compound  space group  system  theory  result  expt.
2H-CuScO₂  P6₃/mmc  -  PBE  volume 13.0 Å³/atom  volume 12.74 Å³/atom (290 K, diffraction)
K3(B2H7)(B12H12)  P1  no spin  r2SCAN  formation energy -0.36 eV/atom  -
LiCl  Pa3̄  -  r²SCAN0  volume 19.1 Å³/atom  LiCl (Fm-3m): volume 17.00 Å³/atom (diffraction)
MnTcO3  R-3  transition: Curie  r²SCAN+U fit to orders, Monte Carlo  Curie temperature by the fit to orders 470 K  -
NiFeO(AsO₄)  Imma  -  r²SCAN+U  volume 11.9 Å³/atom  -
VO  Pbcm  transition: Néel  r²SCAN+U fit to orders, mean field  mean-field Néel temperature by the fit to orders 1832 K  -
YAcPdSe₂S  Cmcm  compare: mixture  RPBE  band gap in RPBE 0.66 eV  -
Ba2I2O3  P-3m1  -  r²SCAN+rVV10  volume 30.2 Å³/atom  -